We ran PET-OMAD-S+D3(BJ) (machine-learned potential) on WMoS4 [P-6m2] (+1.5% uniaxial strain along [0001]) (remark: without LO-TO splitting) and found that its highest Γ-point phonon frequency is 467 cm-1.
When GeSiS₂Se₂ [C2] (+1% uniaxial strain along [001]) is calculated with DFT (LDA) (remark: without LO-TO splitting), the highest Γ-point phonon frequency is 516 cm-1.
We ran PET-MAD-S 1.6 (machine-learned potential) on CsCl-type AgLa [Pm3̄m] (+2% biaxial strain in the (001) plane, other dimensions held) (remark: without LO-TO splitting) and found that its highest Γ-point phonon frequency is 81 cm-1.
When SrVSb2 [I4/mmm] is calculated with PET-OMat-S (machine-learned potential) (remark: not the ground state; without LO-TO splitting), the highest Γ-point phonon frequency is 235 cm-1.
We ran DFT (r2SCAN) on Ge₅Sn₇ [P3m1] (remark: without LO-TO splitting) and found that its highest Γ-point phonon frequency is 264 cm-1.
When Li₂InPTe [P4/mmm] is calculated with PET-OMat-S (machine-learned potential) (remark: without LO-TO splitting), the highest Γ-point phonon frequency is 432 cm-1.
When ScAgO₂ [P6₃/mmc] is calculated with DFT (r2SCAN) (remark: without LO-TO splitting), the highest Γ-point phonon frequency is 674 cm-1.
When La2AlLuO6 [Pm] is calculated with SevenNet-0 (machine-learned potential) (remark: without LO-TO splitting), the highest Γ-point phonon frequency is 703 cm-1.
When a sheet of ZrTe2 (+1% uniaxial strain along a shortest lattice vector) is calculated with CHGNet 0.3.0 (machine-learned potential) (remark: without LO-TO splitting), the highest Γ-point phonon frequency is 122 cm-1.
When Mg2CdZnO4 [Pm] (-0.8% biaxial strain in the (001) plane) is calculated with DFT-PBEsol (remark: without LO-TO splitting), the highest Γ-point phonon frequency is 592 cm-1.
As measured, unstrained InP (zinc blende (B3), F-43m) has a highest zone-centre phonon of 306.9 cm⁻¹ (confocal micro-Raman). We ran Vashishta (force field) on indium phosphide (+0.5% biaxial strain in the (001) plane) (remark: without LO-TO splitting) and found that its highest Γ-point phonon frequency is 317 cm-1.
We ran DFT-PBE on SnSiO₄ [P6₃] (remark: without LO-TO splitting) and found that its highest Γ-point phonon frequency is 1105 cm-1.
We ran DFT-PBEsol on Ba₂CuO₂Br [R3̄m] (on the lattice of Sr2CuO2Br) (remark: without LO-TO splitting) and found that its highest Γ-point phonon frequency is 717 cm-1.
We ran DFT-PBE on RuAl₂ [I4/mmm] (+1% biaxial strain in the (001) plane) (remark: without LO-TO splitting) and found that its highest Γ-point phonon frequency is 438 cm-1.
When Ni₃Sn₂Sb₂ [C2/m] is calculated with PET-OMat-S (machine-learned potential) (remark: without LO-TO splitting), the highest Γ-point phonon frequency is 229 cm-1.
We ran PET-OMat-S (machine-learned potential) on TiRh3 [Pm-3m] (remark: without LO-TO splitting) and found that its highest Γ-point phonon frequency is 212 cm-1.
Experiment gives unstrained BN (hexagonal, AA' stacking, P63/mmc) a highest zone-centre phonon of 1367 cm⁻¹ (infrared spectroscopy). When h-boron nitride [P6₃/mmc] (+2% uniaxial strain along [11-20]) is calculated with GFN1-xTB (tight binding) (remark: without LO-TO splitting), the highest Γ-point phonon frequency is 1230 cm-1.
We ran DFT-PBEsol on anti-CdCl2-type cesium oxide (-0.75% biaxial strain in the (0001) plane) (remark: without LO-TO splitting) and found that its highest Γ-point phonon frequency is 292 cm-1.
We ran GFN1-xTB (tight binding) on Al₅P₄As [R3m] (remark: without LO-TO splitting) and found that its highest Γ-point phonon frequency is 428 cm-1.
When RbN₂ [I4/mmm] (on the lattice of CsN2) is calculated with DFT (r2SCAN) (remark: without LO-TO splitting), the highest Γ-point phonon frequency is 1974 cm-1.
When MgSnN2 [R3m] (on the lattice of MgGeN2) is calculated with MACE-MPA-0 (machine-learned potential) (remark: without LO-TO splitting), the highest Γ-point phonon frequency is 709 cm-1.
When SnSi₂ [I4̄m2] is calculated with DFT-PBE (remark: without LO-TO splitting), the highest Γ-point phonon frequency is 427 cm-1.
We ran EAM (force field) on Fe2PdPtNi4 [Pmm2] (remark: without LO-TO splitting) and found that its highest Γ-point phonon frequency is 287 cm-1.
We ran optB88-vdW on B2 ZrRh (remark: without LO-TO splitting) and found that its highest Γ-point phonon frequency is 154 cm-1.